DFT results

* Ba2HI2Cl (space group P-4m2): r2SCAN+rVV10 energy separation ΔE to the next valence band 0.81 eV
* YRh$_{2}$Ge$_{2}$ (space group P4/nmm): DFT-r2SCAN atomic volume 17.5 Å³ per atom; vs measured: YRh2Ge2 (I4/mmm): volume 17.18 Å³/atom (diffraction)
* CaScAsO (space group Pmma): DFT-r2SCAN EFG V$_{zz}$ (O) -0.079 ×10²¹ V/m², η of the EFG at O 0.14, O quadrupolar coupling magnitude 0.049 MHz, highest-frequency O NQR line 0.015 MHz
* C$_{4}$H$_{6}$O$_{2}$N$_{2}$ (space group P2$_{1}$/c): r2SCAN+rVV10 B/G 2.20, longitudinal wave speed c$_{L}$ 4.62 km s⁻¹, shear-wave speed c$_{s}$ 2.46 km s⁻¹, mean acoustic wave velocity 2.75 km s⁻¹, Debye characteristic temperature 411 K, amorphous limit of the lattice thermal conductivity 1.3 W/m-K
* Mn$_{3}$Cl$_{7}$F (space group Cm): r2SCAN+U+rVV10 EFG V$_{zz}$ (F) -4.92 ×10²¹ V/m², η of the EFG at F 0.19
* Sc5Mg2Ni2Au (space group P4/mbm): DFT-r2SCAN DOS at E$_{F}$ 0.63 per eV per atom
* IrAlSi (space group Amm2): DFT-r2SCAN ratio of absorption cross-section to particle volume for a small sphere suspended in water at wavelengths of 400 to 700 nm 13 μm²/μm³, ratio of absorption cross-section to particle volume for a small sphere suspended in water at wavelengths of 700 to 1350 nm 7.6 μm²/μm³
* SrZn$_{3}$In (space group I4mm): DFT-r2SCAN nearest-neighbour Zn–Zn distance 2.55 angstrom, NN Zn–In separation 2.72 angstrom, NN Sr–Zn separation 3.42 angstrom
* Sr$_{3}$GaP$_{3}$ (space group Pnma): r2SCAN+rVV10 average Sr Bader charge 1.42 e, average Ga Bader charge 0.66 e, average P Bader charge -1.64 e
* Rb3KCu2Sb2 (space group Pm): r2SCAN+rVV10 hole effective mass at 9° from [101] 2.6 m_e, m$_{h}$* along b 2.9 m_e, hole effective mass at 14° from [10$\bar{1}$] 4.4 m_e
* CuNiO2 (space group P63/mmc): r2SCAN+U average QTAIM atomic volume of Cu 13.6 Å^3, average QTAIM atomic volume of Ni 7.6 Å^3, average QTAIM atomic volume of O 10.4 Å^3
* V$_{3}$TeCl$_{7}$ (space group P3m1): r2SCAN+U+rVV10 shifted to the HSE06 gap computed absorption onset relative to the band gap 0.02 eV, direct optical absorption onset E$_{onset}$ at 10 μm⁻¹ 2.24 eV, α$_{direct}$ at λ = 589 nm 0.00 per μm, ideal PCE at 0.5 μm absorber thickness (direct transitions only) 14.7 %
* TiV$_{2}$Pt (space group P4$_{2}$/mmc): DFT-r2SCAN bare conduction-electron plasma energy E$_{p}$ 3.08 eV, minimum principal-axis bare plasma energy ħω_p,min 2.54 eV, position of the lowest plasmon resonance 10.93 eV, Q$_{LSP}$ (−ε′/ε″) at 633 nm 0.31, opaque-surface solar absorptance α$_{sol}$ 34 %, daylight transmittance of a 10 nm film 15 %
* HfTi$_{3}$Cu$_{2}$ (space group P4mm): DFT-r2SCAN ratio of absorption cross-section to particle volume for a small sphere suspended in water at wavelengths of 400 to 700 nm 15 μm²/μm³, ratio of absorption cross-section to particle volume for a small sphere suspended in water at wavelengths of 700 to 1350 nm 4.2 μm²/μm³
* Ba$_{2}$Rh$_{3}$PdSn$_{4}$ (space group P$\bar{4}$m2), 119Sn Mössbauer spectroscopy: DFT-r2SCAN average isomer shift relative to CaSnO$_{3}$ or SnO$_{2}$ 1.85 mm/s
* CsLu(SeO$_{4}$)$_{2}$ (space group P$\bar{3}$): DFT-r2SCAN E$_{form}$ -1.69 eV/atom
* Ca4Cu3Si (space group Pmm2): DFT-r2SCAN real relative permittivity (n² − k²) at 633 nm -4.0, ε$_{2}$ at 633 nm 9.6
* Li$_{6}$MnFe$_{3}$(PO$_{4}$)$_{6}$ (space group P1): r2SCAN+U saturation magnetization 0.026 T
* CrMn$_{2}$Pd$_{9}$ (space group P4/mmm): DFT-r2SCAN E$_{form}$ -0.29 eV/atom
* RbLiU$_{2}$S$_{5}$ (space group I4/mcm): DFT-r2SCAN electron density-of-states effective mass 5.2 m_e, effective conduction band density of states (300 K) 3e+20 cm^-3, CB1–CB2 separation within the CBM spin channel 0.02 eV, hole effective mass 7.0 m_e, m$_{dh}$* 4.3 m_e, N$_{v}$ at 300 K 2.2e+20 cm^-3
* HfZrAs$_{2}$Te$_{2}$ (space group Imm2): DFT-r2SCAN EFG V$_{zz}$ (Hf) -12.0 ×10²¹ V/m², η of the EFG at Hf 0.92, Hf quadrupolar coupling magnitude 978 MHz, highest-frequency Hf NQR line 190 MHz, EFG V$_{zz}$ (Zr) -4.66 ×10²¹ V/m², η of the EFG at Zr 0.89
* KInZrBr$_{6}$ (space group P$\bar{3}$1c): r2SCAN+rVV10 NN Zr–Br separation 2.63 angstrom, NN In–Br separation 3.20 angstrom, NN K–Br separation 3.24 angstrom
* K$_{2}$CeW$_{3}$O$_{12}$ (space group R$\bar{3}$m): DFT-HSE06 computed band-gap energy 3.34 eV
* RbTmS$_{2}$ (space group R$\bar{3}$m): r2SCAN+rVV10 atomic volume 26.0 Å³ per atom; vs measured: volume 26.64 Å³/atom (293 K, diffraction)